First-principles data

HSE06 run on Be4SeO3 in P-43m finished: computed band-gap energy = 2.7 eV
PBEsol0 run on Al3PAs2 in I-4m2, -0.8% biaxial strain in the (110) plane finished: computed min. direct gap = 3.130 eV
r²SCAN run on TaWMo2As4 in Amm2 finished: enthalpy of formation = -0.3 eV/atom
PBEsol run on Li2CdI4 in P-42m finished: static relative permittivity = 6
PBEsol run on RuRhAl in Cmcm finished: enthalpy of formation = -0.2 eV/atom
PBEsol run on B2CSe in I-42d finished: average volume per atom = 10 A^3/atom
rMS-RPBEl run on Cu2Sn3 in P-3m1 finished: computed band-gap energy = 0.0 eV
HSE06 run on CuZnHgBSe4 in I-4, on the lattice of CuZnHgBS4 finished: computed band-gap energy = 1.8 eV
HSE06 run on strontium gallate (SrGa2O4) in Pnma, on the lattice of SrAl2O4 finished: computed min. direct gap = 5.596 eV
PET-OMat-S (machine-learned potential) run on ZrAg2In in P2/m finished: average volume per atom = 21 A^3/atom
PBEsol+D3(BJ) run on wurtzite-stannite copper zinc silicon sulfide, +0.75% uniaxial strain along [001] finished: computed min. direct gap = 1.321 eV [experimental value: unstrained Cu2ZnSiS4 (wurtz-stannite, Pmn21): smallest direct gap = 3.32 eV (300 K)]
HSE06 run on PbO2 in I4/m, -4.5% uniaxial strain along [110] (remark: without LO-TO splitting) finished: highest optical phonon frequency at Γ = 662 cm⁻¹ [experimental value: unstrained PbO2 (P42/mnm): highest zone-centre phonon = 653 cm⁻¹ (Raman)]